| formula | space group | case | experimental value | theory | remark | result |
|---|---|---|---|---|---|---|
| Rb2AgRuF6 | No. 225 | - | - | r²SCAN | - | density of states within about 0.2 eV of the Fermi energy 0.833 states/eV per atom; near-E_F spin polarization -100 %; maximum spin magnetic moment on a single atom 0.833 Bohr magnetons |
| ordered Hf0.5Zr0.5O2 | No. 65 | +2.25% shear strain between [100] and [001] | - | GGA-PBEsol | doubtful | effective mass of electrons 0.83 m_e |
| Rb2CaMgSb2 | No. 115 | +1% uniaxial strain along [001] | - | PBEsol+D3 | - | effective mass of electrons 0.15 m_e |
| Ta2VSnSe8 | No. 156 | -3% uniaxial strain along [11-20], other dimensions held | - | HSE | - | maximum spin magnetic moment on a single atom 1.733 Bohr magnetons |
| Mn2Hf3Si4 | C2/m | +2.25% biaxial strain in the (001) plane | - | GGA-PBEsol | - | density of states within about 0.2 eV of the Fermi energy 0.577 states/eV per atom; total energy per atom referenced to zero strain 15.89 meV atom⁻¹; mean in-plane stress σ_∥ (positive = tensile) 7.320 GPa |
| UPd2Si2 | No. 139 | +2.4% biaxial strain in the (001) plane | unstrained UPd2Si2 (I4/mmm): ordered moment 1.96 μB (powder, for U, 4.2 K, neutron diffraction) | DFT-LDA | doubtful: the result may have an error that comes from the set-up or the analysis | maximum spin magnetic moment on a single atom 1.811 Bohr magnetons |
| CuSnF6 | No. 163 | - | - | GGA-PBEsol | doubtful: the average over energy may be far from the value at the Fermi level itself, and can even change the other way | density of states within about 0.4 eV of the Fermi energy 0.325 states/eV per atom |
| AgCu2Bi4 | R-3m | at 1.5 GPa | - | r2SCAN+SOC | - | theoretical VBM–CBM gap 0.00 eV |
| Ru3Pt2Ag | No. 8 | - | - | MS0 | - | density of states within about 0.2 eV of the Fermi energy 1.058 states/eV per atom |
| TlSbF6 | R-3m | started as R-3m | - | HSE | - | theoretical VBM–CBM gap 5.97 eV |
| Rb2SnSb2 | No. 72 | - | - | BEEF-vdW | - | V/N 46.2 Å^3/atom |
| Fe2PtCo3Ir2 | No. 47 | on the lattice of Fe2PtPd3Ir2 | - | GGA-PBEsol | - | net spin moment 1.54 Bohr magnetons per atom |
| Ba2Pd6GaAs | R-3m | - | - | HSE12s+SOC | - | V/N 22.1 Å^3/atom |
| ordered ZnS0.25Se0.25Te0.5 | No. 115 | - | - | GGA-PBEsol | - | lowest optical phonon frequency at Γ (imaginary shown as negative) 49.34 cm^-1 |
| Ba6Bi3S2 | No. 139 | - | - | GGA-PBEsol | - | V/N 42.6 Å^3/atom |
| CaMnSb2 | No. 129 | +1.5% biaxial strain in the (001) plane | - | SevenNet-l3i5 (machine-learned potential) | - | total energy per atom referenced to zero strain 2.488 meV atom⁻¹; mean in-plane stress σ_∥ (positive = tensile) 1.039 GPa |
| Zr2PtPd3Si4 | P-4m2 | - | - | HISS+SOC | - | density of states within about 0.2 eV of the Fermi energy 0.263 states/eV per atom |
| In2S | C2/m | - | - | HSE | - | theoretical VBM–CBM gap 0.00 eV |
| Ru2FeAl | No. 225 | spins parallel | - | r²SCAN | - | V/N 13.1 Å^3/atom |
| ScNiLiAl | No. 216 | - | - | MACE-MPA-0 (machine-learned potential) | - | v_L (polycrystal) 6.391 km/s; transverse elastic wave velocity in the polycrystal 3.849 km/s; Θ_D (elastic) 515.9 K |
| NiVO4 | Imma | -2.4% biaxial strain in the (001) plane | - | CHGNet 0.3.0 (machine-learned potential) | - | V/N 10.1 Å^3/atom |
| TiTa4W5 | P4/mmm | - | - | r²SCAN | - | theoretical VBM–CBM gap 0.00 eV |
| Ca4TiSiO8 | No. 65 | - | - | B3LYP | - | theoretical VBM–CBM gap 4.73 eV |
| HfSn3S6Se2 | No. 156 | +1.5% biaxial strain in the (10-10) plane | - | HSE06+D3 | - | theoretical VBM–CBM gap 1.13 eV |